Calculated properties

Crystal & Space group & System & Functional & Mean atomic volume [Å3/atom] & expt. \\
\hline
BaO$_{2}$SV & Pmm2, orthorhombic & [010] axis strained uniaxially by +2.25% & DFT-PBEsol & 16.9 & - \\
ZrMoS4 & P2/m & at 2 GPa & optB88-vdW & 19.1 & - \\
gamma-TeO2 & P212121 & +0.8% uniaxial strain along [100] & DFT-PBE & 16.9 & unstrained TeO2 (P212121): volume 15.23 Å³/atom (diffraction) \\
ordered Rb$_{0.5}$Li$_{0.5}$GeCl$_{3}$ & P4/mmm, tetragonal & at p = 3 GPa & PET-MAD-S 1.6 (machine-learned potential) & 25.9 & - \\
Ru2NiAl & Fm-3m & at 8 GPa & DFT-PBEsol & 12.2 & - \\
As$_{2}$In$_{3}$P & Pmm2, orthorhombic & (001) biaxial strain, ε = +2% & GFN1-xTB (tight binding) & 27.8 & - \\
AgAl$_{3}$ & P$\bar{6}$m2, hexagonal & - & WC & 16.4 & - \\
Ga$_{5}$InN$_{6}$ & Cm, monoclinic & (001) biaxial strain, ε = -2% & DFT-PBE & 12.1 & - \\
CoMnNi$_{2}$ & Pmmm, orthorhombic & - & SevenNet-0 (machine-learned potential) & 11.1 & - \\
Al$_{3}$O$_{6}$Sc & P$\bar{3}$m1, trigonal & - & rigid-ion Morse (force field) & 9.5 & - \\
NiPtSi & F$\bar{4}$3m, cubic & at p = 10 GPa & PET-OMat-S (machine-learned potential) & 14.0 & - \\
Cr4MnBi2 & I4/mcm & - & DFT-PBE & 17.2 & - \\
PVZr & Pnma, orthorhombic & (100) biaxial strain, ε = -0.5% & DFT-PBEsol & 14.8 & unstrained PVZr (Pnma): volume 15.39 Å³/atom (diffraction) \\
GdCr10Ga3C & Fmm2 & - & PBE+U & 13.7 & - \\
Ag$_{2}$AlLi & Fm$\bar{3}$m, cubic & - & PET-OMat-S (machine-learned potential) & 15.9 & volume 15.74 Å³/atom (diffraction) \\
MnNa$_{3}$O$_{3}$ & P2$_{1}$/c, monoclinic & - & PBE+U & 14.3 & - \\